{"compound": "B3 ZnO", "observed": "band gap 3.27 eV (zinc blende)", "method": "HSE06", "computed bandgap [eV]": 2.43}
{"compound": "LiBa2CaH7", "space_group": "P1", "method": "r²SCAN", "computed bandgap [eV]": 2.51}
{"compound": "Os₂Ir₂Pt", "space_group": "P3m1, No. 156", "method": "r²SCAN", "computed bandgap [eV]": 0.00}
{"compound": "Ba2DyBiO6", "space_group": "Fm-3m", "method": "HSE06", "remark": "4f levels left out", "computed bandgap [eV]": 3.92}
{"compound": "elpasolite Cs₂NaBiCl₆", "observed": "optical gap 3.1 eV (powder, diffuse reflectance)", "method": "DD-RSH-CAM with spin-orbit coupling", "computed bandgap [eV]": 5.29}
{"compound": "Sc16Sn4O19F18", "space_group": "P1", "system": "no spin", "method": "HSE06+D3", "computed bandgap [eV]": 2.24}
{"compound": "Ti₃Au₂C₂", "space_group": "R-3m, No. 166", "method": "HSE06", "computed bandgap [eV]": 0.00}
{"compound": "TbPtSn", "space_group": "Pnma, No. 62", "method": "r²SCAN", "remark": "4f levels left out", "computed bandgap [eV]": 0.00}
{"compound": "Ba2ZnWO6", "space_group": "Fm-3m", "method": "HSE06", "computed bandgap [eV]": 4.51}
{"compound": "stannite Cu₂CdSnTe₄", "method": "HSE06+D3", "computed bandgap [eV]": 0.87}
{"compound": "LuFeB4", "space_group": "Pbam", "method": "r²SCAN", "computed bandgap [eV]": 0.00}
{"compound": "CaO₂", "space_group": "C2/c, No. 15", "method": "r²SCAN", "computed bandgap [eV]": 3.61}
{"compound": "RbVTeO₆", "space_group": "P3, No. 143", "method": "r2SCAN+U", "computed bandgap [eV]": 2.07}
{"compound": "La3O4I", "space_group": "P4/mmm", "method": "r2SCAN+rVV10", "computed bandgap [eV]": 3.22}
{"compound": "beta-MgSO₄", "method": "HSE06", "computed bandgap [eV]": 7.90}
{"compound": "Cd(IO₃)₂", "space_group": "Cc, No. 9", "method": "r2SCAN+rVV10", "computed bandgap [eV]": 3.50}
{"compound": "CsAs₄O₆F", "space_group": "P6/mmm, No. 191", "method": "HSE06+D3", "computed bandgap [eV]": 4.79}
{"compound": "CeRhSb", "space_group": "Pnma, No. 62", "method": "r²SCAN", "computed bandgap [eV]": 0.00}
{"compound": "NaPdGa", "space_group": "P4/nmm, No. 129", "method": "r2SCAN+rVV10", "computed bandgap [eV]": 0.00}
{"compound": "TlInO2Br2", "space_group": "P2/c", "method": "HSE06", "computed bandgap [eV]": 2.26}
{"compound": "La₃Ru", "space_group": "Pnma, No. 62", "method": "r²SCAN", "computed bandgap [eV]": 0.00}
{"compound": "PbHfO₄", "space_group": "I4₁/a, No. 88", "method": "r2SCAN+rVV10", "computed bandgap [eV]": 1.94}
{"compound": "Zn₂ScO₂N", "space_group": "Cmcm, No. 63", "method": "HSE06+D3", "computed bandgap [eV]": 2.89}
{"compound": "Pb₂Bi₂O₂S₃", "space_group": "C2/m, No. 12", "method": "HSE06", "computed bandgap [eV]": 1.56}